Benchmark for C4H7CdIN2OS2 (P21/c)

Volume. Experiment gives 14.53 Å³/atom (293 K, diffraction). Calculations give 13.8 Å³/atom with r²SCAN+rVV10.